Calculated properties

BaIn2Te3Se in C2 was studied in rev-vdW-DF2 (remark: doubtful: it includes the strain energy of another functional's geometry), where its heat of formation equals -0.80 eV per atom.
Within PET-OMat-S (machine-learned potential), Cd₂Hg₂ZnTe₅ in Imm2 is found to have an isotropic shear modulus μ (Hill approximation) of 15.13 GPa, an E_Hill of 39.60 GPa, a νH of 0.309, a speed of sound (longitudinal, polycrystalline) of 2.950 km/s, a shear sound speed (polycrystalline) of 1.552 km/s and a Debye temperature from elastic wave velocities of 157.7 K.
Within r²SCAN, Ca₂RhAgN in P4/mmm is found to have a volume of 19.2 Å³/atom.
TaNb2Ge6 in C222 was studied in PET-OMat-S (machine-learned potential) (remark: without LO-TO splitting), where its maximum zone-center phonon frequency (no LO-TO splitting) equals 253 1/cm.
Within AM05, CsRbLi₂Hg₂Se₄ in Cmm2 (remark: doubtful) is found to have a hole eff. mass (directional harmonic avg.) of 1.316 mₑ.
Within LDA, Cd2SnSiP4 in I-4 (-2.4% biaxial strain in the (110) plane) is found to have a computed min. direct gap of 1.101 eV.
Within rMS-RPBEl, InAl3N2P2 in P3m1 is found to have a density of states N(E) averaged over approximately EF ± 0.2 eV of 0.081 states/eV per atom.
Within optB86b-vdW, Mg5S2SeTe2 in R3m (remark: doubtful: it includes the strain energy of another functional's geometry) is found to have a heat of formation of -1.19 eV per atom.
Ti₄NO in P2/m was studied in HSE06, where its heat of formation equals -1.67 eV per atom.
Na2FeBr4 in Cmmm was studied in LAK (remark: doubtful: it includes the strain energy of another functional's geometry), where its heat of formation equals -1.46 eV per atom.
Within GGA-PBEsol, CsFeF₆ in R3̄m (on the lattice of FrFeF6) is found to have a computed Eg of 1.77 eV.
β-Cu2HgI4 in I-42m (+1.5% uniaxial strain along [001]) was studied in RS-DDH, where its computed Eg equals 2.05 eV. Measurements on Cu2HgI4 (I-42m) find a band gap of 1.96 eV (film, optical measurement).
Within PBEsol+SOC, LiMn₂IO₆ in R3 is found to have a maximum atom-resolved spin moment of 4.188 Bohr magnetons and a largest orbital moment magnitude on any atom of 0.026 Bohr magnetons.
SrPt₂B₂C in I4/mmm was studied in r²SCAN+rVV10, where its volume equals 13.3 Å³/atom.
Ag₂ZnGeTe₄ in I4̄2m was studied in optPBE-vdW, where its density of states N(E) averaged over approximately EF ± 0.2 eV equals 0.172 states/eV per atom.
TaZrMo₄ in F4̄3m was studied in GGA-PBEsol, where its heat of formation equals -0.04 eV per atom.